Q: What does r²SCAN give for cadmium replacing silver in AgNO3 [#161] (12.5% Cd) (remark: doubtful: the moment doesn't fit the electron count, so bands are partly filled on this k-mesh)?
A: The calculated widest gap near the Fermi level is 1.574 eV and the calculated gap between filled and empty levels is 0.000 eV.

Task: estimate the PBEsol result for tin replacing scandium in Sc2O2S [#194] (1 in 12).
Answer: calculated widest gap near the Fermi level 1.009 eV and calculated gap between filled and empty levels 0.000 eV

Task: estimate the PBE result for GaAlN2 [#26].
Answer: calculated widest gap near the Fermi level 2.841 eV and calculated gap between filled and empty levels 2.841 eV

Task: estimate the PBE result for perovskite KMgF3 [Pm-3m].
Answer: calculated widest gap near the Fermi level 7.334 eV and calculated gap between filled and empty levels 7.334 eV

When BP (F-43m) is measured, the band gap is 2.0 eV (adamantine, 300 K).
Q: What does HSE06 give for zinc-blende BP?
A: The calculated widest gap near the Fermi level is 1.991 eV and the calculated gap between filled and empty levels is 1.991 eV.

When NbFeSb (F-43m) is measured, the band gap is 0.41 eV (room-temperature FTIR reflectance).
Task: estimate the r²SCAN result for NbFeSb [F-43m].
Answer: calculated widest gap near the Fermi level 0.751 eV and calculated gap between filled and empty levels 0.751 eV

As measured, undoped Ca2ZnN2 (crystalline Ca2ZnN2, I4/mmm) has a band gap of 1.6 eV (powder).
Task: estimate the LDA result for a neutral Zn vacancy in Ca2ZnN2 [I4/mmm] (25-atom cell) (remark: doubtful: the moment doesn't fit the electron count, so bands are partly filled on this k-mesh).
Answer: calculated widest gap near the Fermi level 0.774 eV and calculated gap between filled and empty levels 0.000 eV

Q: What does HSE06@PBE give for Li8HfO6 [#148]?
A: The calculated widest gap near the Fermi level is 7.202 eV and the calculated gap between filled and empty levels is 7.202 eV.

In the lab, Mg0.5Zn0.5O (alloy) shows a band gap of 4.5 eV (film).
Q: What does PBE give for copper replacing zinc (site 3 of 4) in MgZnO2 [#156] (1 in 12)?
A: The calculated widest gap near the Fermi level is 0.802 eV and the calculated gap between filled and empty levels is 0.000 eV.

Q: What does BLYP give for a neutral Zr-on-Na antisite (site 2 of 2) in Na3ZrF8 [Cmcm] (24-atom cell)?
A: The calculated widest gap near the Fermi level is 3.829 eV and the calculated gap between filled and empty levels is 0.000 eV.

Experimentally, undoped LiO (P63/mmc) has an optical gap of 3.0 eV (powder, 295 K, UV/Vis diffuse reflectance).
Q: What does HSE06 give for chlorine replacing oxygen (site 2 of 2) in LiO [#189] (1 in 18)?
A: The calculated widest gap near the Fermi level is 3.514 eV, the calculated gap between filled and empty levels is 0.000 eV, the net spin moment of the cell is 1 μB and the largest spin moment on one atom is 0.087 μB.

Task: estimate the HSE06 result for a neutral scandium vacancy (site 1 of 2) in Y2Sc2InN5 [#160] (30-atom cell) (remark: doubtful: the moment doesn't fit the electron count, so bands are partly filled on this k-mesh).
Answer: calculated widest gap near the Fermi level 1.564 eV, calculated gap between filled and empty levels 0.000 eV, net spin moment of the cell 2.5 μB and largest spin moment on one atom 0.374 μB

Measurements on GaAl3O6 (alloy, R-3c) find a band gap of 7.88 eV (film, XPS energy-loss onset).
Task: estimate the HSE06@PBE result for GaAl3O6 [#8].
Answer: calculated widest gap near the Fermi level 5.434 eV and calculated gap between filled and empty levels 5.434 eV

In the lab, undoped GaAs (sphalerite, F-43m) shows a band gap of 1.43 eV (at Γ).
Q: What does SCAN give for iron replacing gallium in zinc-blende GaAs [#216] (1 in 16)?
A: The calculated widest gap near the Fermi level is 0.303 eV and the calculated gap between filled and empty levels is 0.303 eV.

Measurements on Si0.5Ge0.5 (alloy, amorphous) find an optical gap of 1.43 eV (film, hydrogenated a-Si,Ge:H, about 50 at.% Ge, magnetron sputtered, Tauc plot).
Task: estimate the r²SCAN result for SiGe [R-3m].
Answer: calculated widest gap near the Fermi level 0.643 eV and calculated gap between filled and empty levels 0.643 eV

Task: estimate the PBEsol result for MgZn7O8 [#6].
Answer: calculated widest gap near the Fermi level 0.864 eV and calculated gap between filled and empty levels 0.864 eV

Q: What does PBE0 give for diamond-cubic Ge [#227]?
A: The calculated widest gap near the Fermi level is 0.918 eV and the calculated gap between filled and empty levels is 0.918 eV.

Task: estimate the PBE result for InAlO3 [P63/mmc].
Answer: calculated widest gap near the Fermi level 2.187 eV and calculated gap between filled and empty levels 2.187 eV

Q: What does HSE06@PBE give for Bi substituting for S in a sheet of Al2SeS (1 in 8)?
A: The calculated widest gap near the Fermi level is 1.248 eV, the calculated gap between filled and empty levels is 0.929 eV, the net spin moment of the cell is 1 μB and the largest spin moment on one atom is 0.191 μB.

Task: estimate the PBE result for Pb3SnTi2O9 [#1].
Answer: calculated widest gap near the Fermi level 2.328 eV and calculated gap between filled and empty levels 2.328 eV

In experiments on Al0.2Ga0.8Sb (alloy, F-43m), the band gap is 0.94 eV (300 K, cast ingot, p-type 8.6e17 to 2.8e18 cm-3, optical).
Q: What does PBE0@PBE give for P substituting for Sb (site 1 of 5) in Ga4AlSb5 [Cm] (1 in 15)?
A: The calculated widest gap near the Fermi level is 1.768 eV and the calculated gap between filled and empty levels is 1.768 eV.

In the lab, Ga0.75Al0.25As (alloy, F-43m) shows a band gap of 1.81 eV (film, 300 K, direct, reflectivity).
Task: estimate the HSE06@PBE result for phosphorus replacing arsenic (next to 4 Ga) in Ga3AlAs4 [#38] (1 in 16).
Answer: calculated widest gap near the Fermi level 1.219 eV and calculated gap between filled and empty levels 1.219 eV

Task: estimate the r2SCAN+rVV10 result for a neutral Te-on-Cu antisite in Na2Cu2TeO6 [C2/m] (33-atom cell) (remark: doubtful: the moment doesn't fit the electron count, so bands are partly filled on this k-mesh).
Answer: calculated widest gap near the Fermi level 0.806 eV and calculated gap between filled and empty levels 0.000 eV

Q: What does PBE0@PBE give for Hf4SSe7 [#1]?
A: The calculated widest gap near the Fermi level is 1.771 eV and the calculated gap between filled and empty levels is 1.771 eV.

Task: estimate the r²SCAN result for lithium replacing zinc (site 4 of 8) in Zn8S7Se [#156] (12.5% Li) (remark: doubtful: the moment doesn't fit the electron count, so bands are partly filled on this k-mesh).
Answer: calculated widest gap near the Fermi level 1.876 eV and calculated gap between filled and empty levels 0.000 eV

In experiments on undoped Cu2HgSnSe4 (stannite, I-42m), the band gap is 0.17 eV (300 K, direct).
Q: What does HSE06 give for neutral selenium on the tin site in stannite Cu2HgSnSe4 (32-atom cell)?
A: The calculated widest gap near the Fermi level is 0.662 eV and the calculated gap between filled and empty levels is 0.662 eV.

Task: estimate the LDA result for an atomically thin sheet of Hf2S3Se.
Answer: calculated widest gap near the Fermi level 0.864 eV and calculated gap between filled and empty levels 0.864 eV

Q: What does HSE06 give for Te substituting for Cl (next to 3 Ca and 3 Sr) in BaSrCa2N2Cl2 [R3m] (1 in 8)?
A: The calculated widest gap near the Fermi level is 2.582 eV, the calculated gap between filled and empty levels is 0.000 eV, the net spin moment of the cell is 1 μB and the largest spin moment on one atom is 0.218 μB.

Task: estimate the LDA result for Al2InGaO6 [P-3m1].
Answer: calculated widest gap near the Fermi level 2.831 eV and calculated gap between filled and empty levels 2.831 eV

Q: What does HSE06 give for Sn3S4Se2 [#164]?
A: The calculated widest gap near the Fermi level is 1.493 eV and the calculated gap between filled and empty levels is 1.493 eV.

Task: estimate the PBE result for Sn substituting for Bi (site 3 of 3) in Bi3AlO6 [R3] (1 in 9).
Answer: calculated widest gap near the Fermi level 1.081 eV and calculated gap between filled and empty levels 0.385 eV

Task: estimate the PBE result for YScInN3 [#65].
Answer: calculated widest gap near the Fermi level 0.619 eV and calculated gap between filled and empty levels 0.619 eV